Simulation summary

chalcopyrite silver aluminium selenide, under 6 GPa / PBE / dilatation ΔV/V: -8.760 %
Lu₂NiB₂ (P4/mbm, no. 127) / PBE / volume: 14 Å3/atom
half-Heusler ZrPdSn / GW (G₀W₀@PBE) / theoretical band gap: 0.7 eV
LiBiSn₂O₆ (R3, no. 146) / HSE06@PBE / theoretical band gap: 3.0 eV
GaAl₃O₆ (R3, no. 146), -0.75% equibiaxial strain in (112̄0) / PET-MAD-S 1.6 (machine-learned potential) / volume: 9 Å3/atom
CuAu-ordered Ga₂AsSb (P4̄m2, no. 115) / PBEsol / cell length a: 4.178 Å / unit-cell parameter c: 5.901 Å / D_calc: 5.420 g/cm3 / mean NN distance: 2.531 Å / shortest bond length from Sb to its first coordination sphere: 2.614 Å / distance from antimony to the furthest atom in its first coordination sphere: 2.614 Å
KBe₂BO₃F₂ (R32, no. 155), under 10 GPa / PET-OMat-S (machine-learned potential) / volume: 9 Å3/atom; vs experiment: KBe2BO3F2 (R32) at ambient pressure: volume = 11.78 Å³/atom (diffraction)
C15 CaPt₂ (Fd3̄m, no. 227) / PBEsol / near-Fermi-level density of states (DOS, window half-width ≈ 0.2 eV): 0.709 states/eV per atom
BaSrZr₂O₆ (P4/mmm, no. 123), +5.4% [100]/[001] shear strain / r2SCAN / effective mass of electrons: 0.50 mₑ
beta-iron monoboride, +2% biaxial strain in (001), no Poisson relaxation / r2SCAN / near-Fermi-level density of states (DOS, window half-width ≈ 0.2 eV): 0.555 states/eV per atom / spin polarization ratio near the Fermi energy: -46.62 % / largest single-site spin moment (m_max): 2.193 Bohr magnetons; vs experiment: unstrained FeB (Pnma): ordered moment = 1.1 μB (for Fe, 4 K, magnetisation)
cadmium gallate (R3m, no. 160), +1.5% [11̄00]/[0001] shear strain / PBEsol / E_strain: -0.092 meV per atom / τ_shear: -0.057 GPa
SnPb3Se2Te2 (C2/m) / PBE (remark: doubtful) / hole effective mass mh* harmonically averaged over directions: 0.106 mₑ